Simulation summary

LiVMoO6 (space group Ama2)
functional: PBE
calculated E_g (direct): 2.51 eV

Cs4Na2Pb7Tl2 (space group #5)
functional: HSE06
calculated E_g (direct): 1.27 eV

NbO(PO4) (space group C2)
functional: G0W0 from r2SCAN
calculated minimum direct gap minus fundamental gap from G0W0, excluding exciton binding: 0.24 eV

KLaTe2 (space group #166)
functional: HSEsol
calculated band gap: 2.13 eV

BaF9RuV (space group #160)
functional: r2SCAN+rVV10
enthalpy of formation: -2.89 eV atom⁻¹

MnFeO3 (space group P-1), start: HSE06
functional: DFT (HSE06)
E_g (HSE06 starting point for G₀W₀): 1.97 eV

Rh4Sn (space group #87)
functional: PBE
magnetic moment per atom: 0.00 μB per atom

B4CoGd (space group #55)
functional: r²SCAN
remark: the magnetic order is undecided
magnetic moment per atom: 0.16 μB per atom

Al2BF3O3 (space group #150)
functional: HSE06
calculated E_g (direct): 9.12 eV

pyrite-type MnSe2 (space group #205)
functional: r2SCAN+rVV10
calculated density: 5.48 g/cc
formation energy with respect to competing phases: 50 meV atom⁻¹
atomisation energy per atom: 3.59 eV atom⁻¹

F4KY (space group #63)
functional: r²SCAN
bulk modulus B: 37 GPa

CuMgTb (space group #189)
functional: PBE
remark: 4f moments left out
magnetic moment per atom: 0.00 μB per atom

α-cristobalite GeO2 (space group P41212)
functional: r²SCAN
enthalpy of formation: -1.75 eV atom⁻¹
measured: GeO2 (quartz type, P3121): formation enthalpy -131.7 kcal/mol

UTi2H6 (space group R3)
functional: r²SCAN
V/N: 8.6 Å^3/atom

Al3BO6 (space group P31m)
functional: r²SCAN
magnetic moment per atom: 0.00 μB per atom

Ag2S4SiSr (space group #121)
functional: DD-RSH-CAM with spin-orbit coupling
calculated band gap: 2.30 eV
measured: band gap 2.08 eV (tetragonal Ag2BaGeS4 type, powder, diffuse reflectance)